Computed values

GGA-PBEsol run on defect chalcopyrite CdAl2S4 (I-4) finished: unit cell dimension a = 5.522 Å, lattice parameter c = 10.14 Å, crystal density = 3.162 g/cm³, mean nearest-neighbor separation = 2.299 Å [expt.: a = 5.564, c = 10.32 Å (defect chalcopyrite, 298 K), density 3.06 g/cm³ (thiogallate)]
GGA-PBEsol run on half-Heusler NiScSb finished: unit cell dimension a = 6.036 Å, crystal density = 6.809 g/cm³, mean nearest-neighbor separation = 2.614 Å, shortest Sb–neighbor distance in the first coordination shell = 2.614 Å, maximum first-shell Sb–neighbour separation r_max = 2.614 Å [expt.: a = 6.076 Å (half-Heusler, MgAgAs type, 300 K, powder X-ray diffraction)]
GGA-PBEsol run on rhombohedral ordered Hf₀.₅Zr₀.₅C (R3̄m) finished: unit cell dimension a = 3.280 Å, lattice parameter c = 16.06 Å, crystal density = 9.778 g/cm³, mean nearest-neighbor separation = 2.314 Å
GGA-PBEsol run on body-centered cubic lithium, bcc starting configuration finished: unit cell dimension a = 3.434 Å, crystal density = 0.569 g/cm³, mean nearest-neighbor separation = 2.974 Å, min. NN distance for Li = 2.974 Å [expt.: a = 3.509 Å (298 K, isotopically 7Li), density 0.534 g/cm³ (bc cubic, 293 K)]
r²SCAN run on rhombohedral NaNCO (R3m), (0001) in-plane biaxial strain of +1% finished: unit cell dimension a = 3.597 Å, lattice parameter c = 15.00 Å, crystal density = 1.927 g/cm³, mean nearest-neighbor separation = 1.507 Å, shortest N–neighbor distance in the first coordination shell = 1.186 Å, maximum first-shell N–neighbour separation r_max = 1.186 Å [expt.: unstrained NaNCO (F5_1 type, R3m): density 1.937 g/cm³; unstrained NaNCO (R3m): a = 3.576, c = 15.1 Å]
GGA-PBEsol run on hexagonal W₂CSi (P6̄m2) finished: unit cell dimension a = 2.970 Å, lattice parameter c = 6.500 Å, crystal density = 13.64 g/cm³, mean nearest-neighbor separation = 2.288 Å
GGA-PBEsol run on tetragonal ordered Sc₀.₅Al₀.₅N (P4̄m2) finished: unit cell dimension a = 3.251 Å, lattice parameter c = 4.644 Å, crystal density = 3.382 g/cm³, mean nearest-neighbor separation = 1.966 Å, shortest Sc–neighbor distance in the first coordination shell = 2.067 Å, maximum first-shell Sc–neighbour separation r_max = 2.067 Å
GGA-PBEsol run on defect chalcopyrite mercury thiogallate finished: unit cell dimension a = 5.511 Å, lattice parameter c = 10.23 Å, crystal density = 5.005 g/cm³, mean nearest-neighbor separation = 2.322 Å, average nearest-neighbor distance around Ga (CN = 4) = 2.287 Å [expt.: a = 5.507, c = 10.23 Å (defect chalcopyrite, 298 K), density 5 g/cm³ (defect chalcopyrite)]
GGA-PBEsol run on hcp Zn (P63/mmc), +1.2% biaxial strain in the (0001) plane finished: unit cell dimension a = 2.665 Å, lattice parameter c = 4.600 Å, crystal density = 7.673 g/cm³, mean nearest-neighbor separation = 2.665 Å, shortest Zn–neighbor distance in the first coordination shell = 2.665 Å, maximum first-shell Zn–neighbour separation r_max = 2.767 Å [expt.: unstrained Zn (P63/mmc): a = 2.665, c = 4.947 Å (293 K); unstrained Zn (hexagonal, P63/mmc): density 7.133 g/cm³ (293 K)]
GGA-PBEsol run on rhombohedral ordered Sc₀.₅In₀.₅N (R3m), 5 GPa finished: unit cell dimension a = 3.453 Å, lattice parameter c = 16.68 Å, crystal density = 5.432 g/cm³, mean nearest-neighbor separation = 2.082 Å, shortest N–neighbor distance in the first coordination shell = 2.057 Å, maximum first-shell N–neighbour separation r_max = 2.144 Å
r²SCAN run on cubic gold(I) sulfide (Pn3̄m) finished: unit cell dimension a = 5.276 Å, crystal density = 9.633 g/cm³, mean nearest-neighbor separation = 2.285 Å, shortest S–neighbor distance in the first coordination shell = 2.285 Å, maximum first-shell S–neighbour separation r_max = 2.285 Å [expt.: a = 5.02 Å (Cu2O type, metastable compound), density 11 g/cm³ (cubic, 298 K)]
GGA-PBEsol run on tetragonal diplatinum silicide, 3 GPa finished: unit cell dimension a = 3.915 Å, lattice parameter c = 5.912 Å, crystal density = 15.33 g/cm³, mean nearest-neighbor separation = 2.453 Å, shortest Pt–neighbor distance in the first coordination shell = 2.453 Å, maximum first-shell Pt–neighbour separation r_max = 2.956 Å [expt.: Pt2Si (tetragonal, I4/mmm) at ambient pressure: a = 3.933, c = 5.91 Å; Pt2Si (α, ZrH2 type, I4/mmm) at ambient pressure: density 15.196 g/cm³ (at 34 at.% Si, X-ray density)]
GGA-PBEsol run on delafossite CoPtO₂, (0001) in-plane biaxial strain of +4.5% finished: unit cell dimension a = 2.937 Å, lattice parameter c = 17.30 Å, crystal density = 11.02 g/cm³, mean nearest-neighbor separation = 1.937 Å, shortest Pt–neighbor distance in the first coordination shell = 1.976 Å, maximum first-shell Pt–neighbour separation r_max = 1.976 Å [expt.: unstrained CoPtO2 (delafossite, R-3m): a = 2.82, c = 17.8 Å]
GGA-PBEsol run on CdAs2O6 (P-31m), +1.5% uniaxial strain along [0001] finished: unit cell dimension a = 4.869 Å, lattice parameter c = 4.962 Å, crystal density = 5.840 g/cm³, mean nearest-neighbor separation = 1.904 Å, shortest As–neighbor distance in the first coordination shell = 1.851 Å, maximum first-shell As–neighbour separation r_max = 1.851 Å [expt.: unstrained CdAs2O6 (P-31m): a = 4.827, c = 4.866 Å (293 K, diffraction)]
r²SCAN run on tetragonal ordered Ga₀.₅Al₀.₅Sb (P4̄m2), (001) in-plane biaxial strain of +1.2% finished: unit cell dimension a = 4.412 Å, lattice parameter c = 6.080 Å, crystal density = 4.773 g/cm³, mean nearest-neighbor separation = 2.678 Å, shortest Ga–neighbor distance in the first coordination shell = 2.676 Å, maximum first-shell Ga–neighbour separation r_max = 2.676 Å
GGA-PBEsol run on D022 tantalum trialuminide finished: unit cell dimension a = 3.829 Å, lattice parameter c = 8.501 Å, crystal density = 6.978 g/cm³, mean nearest-neighbor separation = 2.708 Å [expt.: a = 3.84, c = 8.56 Å (DO22), density 7.02 g/cm³ (given as specific gravity)]
GGA-PBEsol run on zinc-blende aluminum arsenide (F4̄3m), (111) in-plane biaxial strain of +2% finished: unit cell dimension a = 5.738 Å, crystal density = 3.585 g/cm³, mean nearest-neighbor separation = 2.463 Å, shortest As–neighbor distance in the first coordination shell = 2.463 Å, maximum first-shell As–neighbour separation r_max = 2.492 Å, out-of-plane strain normal to (111) = -1.046 % [expt.: unstrained AlAs (F-43m): density 3.729 g/cm³ (300 K); unstrained AlAs (zincblende, F-43m): a = 5.66 Å (291 K)]
GGA-PBEsol run on gamma-TiAl (P4/mmm) finished: unit cell dimension a = 2.798 Å, lattice parameter c = 4.031 Å, crystal density = 3.939 g/cm³, mean nearest-neighbor separation = 2.798 Å, shortest Al–neighbor distance in the first coordination shell = 2.798 Å, maximum first-shell Al–neighbour separation r_max = 2.824 Å [expt.: TiAl (tetragonal P4/mmm): a = 2.831, c = 4.067 Å (phase in multiphase Ta-doped Ti-Al alloy, XRD Rietveld refinement); TiAl (γ, L1_0, P4/mmm): density 3.837 g/cm³]
GGA-PBEsol run on wurtzite ZnS (P63mc), -2% uniaxial strain along [0001] finished: unit cell dimension a = 3.803 Å, lattice parameter c = 6.087 Å, crystal density = 4.244 g/cm³, mean nearest-neighbor separation = 2.308 Å, shortest S–neighbor distance in the first coordination shell = 2.308 Å, maximum first-shell S–neighbour separation r_max = 2.316 Å [expt.: unstrained ZnS (wurtzite 2H, P63mc): density 4.09 g/cm³ (X-ray density); unstrained ZnS (wurtzite, P63mc): a = 3.819, c = 6.246 Å]
GGA-PBEsol run on β-Sn (I41/amd), at 4 GPa finished: unit cell dimension a = 5.711 Å, lattice parameter c = 3.099 Å, crystal density = 7.801 g/cm³, mean nearest-neighbor separation = 2.959 Å, shortest Sn–neighbor distance in the first coordination shell = 2.959 Å, maximum first-shell Sn–neighbour separation r_max = 3.099 Å [expt.: Sn (A5, I41/amd) at ambient pressure: density 7.3 g/cm³ (298 K); Sn (β, I41/amd) at ambient pressure: a = 5.83 Å]
GGA-PBEsol run on cubic potassium iodide (Fm3̄m), 2 GPa finished: unit cell dimension a = 6.736 Å, crystal density = 3.607 g/cm³, mean nearest-neighbor separation = 3.368 Å, shortest K–neighbor distance in the first coordination shell = 3.368 Å, maximum first-shell K–neighbour separation r_max = 3.368 Å, relative change in volume ΔV/V_0 = -11.45 % [expt.: KI (Fm-3m) at ambient pressure: density 3.1 g/cm³; KI (NaCl structure, Fm-3m) at ambient pressure: a = 7.052 Å (x-ray diffraction)]
GGA-PBEsol run on hexagonal lanthanum monoiodide (P6₃/mmc) finished: unit cell dimension a = 3.912 Å, lattice parameter c = 9.445 Å, crystal density = 7.052 g/cm³, mean nearest-neighbor separation = 3.268 Å [expt.: a = 3.929, c = 9.712 Å (diffraction)]
GGA-PBEsol run on tetragonal Ru₂TaTi (P4/mmm) finished: unit cell dimension a = 3.064 Å, lattice parameter c = 6.296 Å, crystal density = 12.11 g/cm³, mean nearest-neighbor separation = 2.659 Å
r²SCAN run on tetragonal BiSr₂ (I4/mmm) finished: unit cell dimension a = 5.124 Å, lattice parameter c = 18.06 Å, crystal density = 5.381 g/cm³, mean nearest-neighbor separation = 3.439 Å, average nearest-neighbor distance around Sr (CN = 5) = 3.598 Å [expt.: a = 5.01, c = 17.68 Å (La2Sb type, X-ray diffraction), density 5.75 g/cm³ (La2Sb type, X-ray diffraction)]
rev-vdW-DF2 run on graphite (carbon) (P6₃/mmc), (0001) in-plane biaxial strain of +1.2% finished: unit cell dimension a = 2.495 Å, lattice parameter c = 6.593 Å, crystal density = 2.245 g/cm³, mean nearest-neighbor separation = 1.440 Å, shortest C–neighbor distance in the first coordination shell = 1.440 Å, maximum first-shell C–neighbour separation r_max = 1.440 Å [expt.: unstrained C (graphite, P63/mmc): a = 2.46, c = 6.67 Å; unstrained C (hexagonal, P63/mmc): density 2.25 g/cm³ (293 K)]
GGA-PBEsol run on RhAl (R-3m) finished: unit cell dimension a = 4.203 Å, lattice parameter c = 5.152 Å, crystal density = 8.211 g/cm³, mean nearest-neighbor separation = 2.574 Å, average nearest-neighbor distance around Rh (CN = 8) = 2.574 Å [expt.: RhAl (Pm-3m): density 8.1 g/cm³ (X-ray)]
GGA-PBEsol run on cubic Laves phase W₂Hf, uniaxially strained by +1% along [111] finished: unit cell dimension a = 7.552 Å, crystal density = 16.85 g/cm³, mean nearest-neighbor separation = 2.816 Å, shortest Hf–neighbor distance in the first coordination shell = 3.119 Å, maximum first-shell Hf–neighbour separation r_max = 3.297 Å, average Poisson strain = -0.294 % [expt.: unstrained W2Hf (Fd-3m): a = 7.582 Å (diffraction); unstrained W2Hf (Fd-3m): density 16.8 g/cm³ (approximate)]
GGA-PBEsol run on NaCl-type indium monotelluride, (111) in-plane biaxial strain of -1% finished: unit cell dimension a = 6.141 Å, crystal density = 6.955 g/cm³, mean nearest-neighbor separation = 3.071 Å, shortest In–neighbor distance in the first coordination shell = 3.071 Å, maximum first-shell In–neighbour separation r_max = 3.071 Å, out-of-plane strain normal to (111) = 1.128 % [expt.: unstrained InTe (Fm-3m): a = 6.16 Å (diffraction); unstrained InTe (I4/mcm): density 6.29 g/cm³ (298 K)]
GGA-PBEsol run on rhombohedral RbO₃Br (R3m) finished: unit cell dimension a = 6.144 Å, lattice parameter c = 8.096 Å, crystal density = 4.016 g/cm³, mean nearest-neighbor separation = 1.949 Å, average nearest-neighbor distance around Br (CN = 3) = 1.682 Å [expt.: a = 6.218, c = 8.099 Å]
GGA-PBEsol run on Nb (Im-3m), at 20 GPa finished: unit cell dimension a = 3.171 Å, crystal density = 9.680 g/cm³, mean nearest-neighbor separation = 2.746 Å, shortest Nb–neighbor distance in the first coordination shell = 2.746 Å, maximum first-shell Nb–neighbour separation r_max = 2.746 Å, relative change in volume ΔV/V_0 = -8.845 % [expt.: Nb (body-centred cubic, Im-3m) at ambient pressure: a = 3.3 Å (300 K, X-ray diffraction); Nb (cubic, Im-3m) at ambient pressure: density 8.57 g/cm³ (298 K)]
GGA-PBEsol run on wurtzite beryllium oxide (P6₃mc) finished: unit cell dimension a = 2.695 Å, lattice parameter c = 4.376 Å, crystal density = 3.018 g/cm³, mean nearest-neighbor separation = 1.645 Å, min. NN distance for Be = 1.645 Å [expt.: a = 2.698, c = 4.379 Å (wurtzite), density 3 g/cm³ (fiber)]
r²SCAN run on B11 TiAu (P4/nmm) finished: unit cell dimension a = 3.325 Å, lattice parameter c = 6.088 Å, crystal density = 12.08 g/cm³, mean nearest-neighbor separation = 2.720 Å [expt.: a = 3.335, c = 6.028 Å]